VMoP2 in P-3m1 | r2SCAN meta-GGA | phonon-limited basal-plane resistivity at room temperature: 30.13 uOhm cm | c-axis ρ$_{e}$-ph at room temperature: 14.27 uOhm cm | electron-phonon coupling constant λ: 0.305 | electron MFP at room temperature: 7.110 nm
ZrWN$_{2}$ in #174 | r2SCAN meta-GGA | phonon-limited basal-plane resistivity at room temperature: 40.20 uOhm cm | c-axis ρ$_{e}$-ph at room temperature: 61.21 uOhm cm | electron-phonon coupling constant λ: 0.342 | electron MFP at room temperature: 9.194 nm
HfMgAl$_{2}$ in #123 | r2SCAN meta-GGA | phonon-limited basal-plane resistivity at room temperature: 7.691 uOhm cm | c-axis ρ$_{e}$-ph at room temperature: 6.833 uOhm cm | electron-phonon coupling constant λ: 0.175 | electron MFP at room temperature: 22.16 nm
Ru$_{2}$CuAl$_{9}$ in #164 | r2SCAN meta-GGA | phonon-limited basal-plane resistivity at room temperature: 19.43 uOhm cm | c-axis ρ$_{e}$-ph at room temperature: 31.34 uOhm cm | electron-phonon coupling constant λ: 0.378 | electron MFP at room temperature: 8.662 nm
Zn2InN in R-3m | r2SCAN meta-GGA | phonon-limited basal-plane resistivity at room temperature: 32.31 uOhm cm | c-axis ρ$_{e}$-ph at room temperature: 80.30 uOhm cm | electron-phonon coupling constant λ: 0.790 | electron MFP at room temperature: 5.313 nm
TiMo6 in R-3m, on the lattice of VMo6 | DFT (PBEsol) | phonon-limited basal-plane resistivity at room temperature: 5.684 uOhm cm | c-axis ρ$_{e}$-ph at room temperature: 6.665 uOhm cm | electron-phonon coupling constant λ: 0.252 | electron MFP at room temperature: 15.56 nm
TaReSi in #189 | r2SCAN meta-GGA (remark: doubtful) | phonon-limited basal-plane resistivity at room temperature: 259.8 uOhm cm | c-axis ρ$_{e}$-ph at room temperature: 93.54 uOhm cm | electron-phonon coupling constant λ: 1.830 | electron MFP at room temperature: 1.503 nm; vs measured: TaReSi (orthorhombic TiFeSi type, Ima2): electron–phonon coupling constant 0.63 (ceramic, by McMillan's formula, specific heat and Tc)
SrCuGe in P63/mmc | r2SCAN meta-GGA | phonon-limited basal-plane resistivity at room temperature: 17.97 uOhm cm | c-axis ρ$_{e}$-ph at room temperature: 456.4 uOhm cm | electron-phonon coupling constant λ: 0.425 | electron MFP at room temperature: 6.335 nm
BaSrZn$_{2}$SiAl in #156 | r2SCAN meta-GGA | phonon-limited basal-plane resistivity at room temperature: 41.60 uOhm cm | c-axis ρ$_{e}$-ph at room temperature: 681.1 uOhm cm | electron-phonon coupling constant λ: 0.685 | electron MFP at room temperature: 4.706 nm
Nb2W2CN in I-4m2 | r2SCAN meta-GGA | phonon-limited basal-plane resistivity at room temperature: 20.66 uOhm cm | c-axis ρ$_{e}$-ph at room temperature: 28.88 uOhm cm | electron-phonon coupling constant λ: 0.448 | electron MFP at room temperature: 5.726 nm
BaAu2Ni in R-3m | r2SCAN meta-GGA | phonon-limited basal-plane resistivity at room temperature: 12.40 uOhm cm | c-axis ρ$_{e}$-ph at room temperature: 89.19 uOhm cm | electron-phonon coupling constant λ: 0.265 | electron MFP at room temperature: 8.753 nm
TiAlN$_{2}$ in #141 | r2SCAN meta-GGA | phonon-limited basal-plane resistivity at room temperature: 13.81 uOhm cm | c-axis ρ$_{e}$-ph at room temperature: 52.37 uOhm cm | electron-phonon coupling constant λ: 0.481 | electron MFP at room temperature: 9.446 nm